When NiBr2 (nickel bromide) (space group R-3m, no. 166) (+2.4% biaxial strain parallel to (0001)) is calculated with LDA, the calculated band gap is 0.26 eV. In the lab, unstrained NiBr2 (R-3m) shows a band gap of 3.5 eV (single crystal, 100 K, photoconductivity).

When KFeTe2 (potassium iron telluride) (space group C2/c, no. 15) ((010) biaxial strain, ε∥ = +3%, ε⊥ = 0) is calculated with PBEsol, the calculated smallest direct gap is 0.457 eV.

We ran PBEsol+D3(BJ) on cubic LaAlO3 (space group Pm-3m) (-0.8% biaxial strain in the (001) plane) and found that its mean electron mass is 0.49 m_e.

We ran PET-OMat-S (machine-learned potential) on Lu2O3 (lutetium oxide) (space group P-3m1, no. 164) (remark: without LO-TO splitting) and found that its top optical phonon is 526 cm-1. When Lu2O3 (Ia-3) is measured, the highest zone-centre phonon is 612 cm⁻¹ (Raman).

When a two-dimensional (2D) nanosheet of CaH2O2 (-3% equibiaxial in-plane strain) is calculated with PBE, the electron affinity is 1.17 eV.

When Li2ZnO4 (space group I41/amd) is calculated with PBEsol, the volume is 9.6 Å³/atom.

When Ga3Al2Sb5 (gallium aluminum antimonide) (space group R3m, no. 160) (pressure: 1.5 GPa) is calculated with PBE, the volume is 29.2 Å³/atom.

We ran PBEsol on Y2ZrO5 (yttrium zirconium oxide) (space group Pnma, no. 62) (uniaxially strained by +3% along [001]) and found that its mean electron mass is 0.57 m_e.

When Ge3Ni2Pt2Si (space group Pm, no. 6) (+3% biaxial strain parallel to (001)) is calculated with PBEsol, the lattice constant a is 5.610 Å, the lattice constant b is 3.658 Å, the lattice constant c is 5.740 Å, the density is 10.62 g/cm³, the mean distance to the nearest neighbour is 2.376 Å and the shortest distance from Ge to its first shell of neighbours is 2.334 Å.

We ran PBE on HfZrN (hafnium zirconium nitride) (space group Cmmm, no. 65) and found that its density is 9.909 g/cm³, its mean distance to the nearest neighbour is 2.247 Å, its lattice constant a is 7.545 Å, its lattice constant b is 7.685 Å, its lattice constant c is 3.280 Å and its mean distance from the Zr site to its 3 nearest neighbours is 2.271 Å.

When Zr2Nb2WRe intermetallic (space group C2/m, no. 12) is calculated with r²SCAN, the volume is 19.0 Å³/atom.

We ran PET-OMat-S (machine-learned potential) on Mg3Zn3As4 (magnesium zinc arsenide) (space group P-42m, no. 111) and found that its energy of formation is -0.20 eV/atom.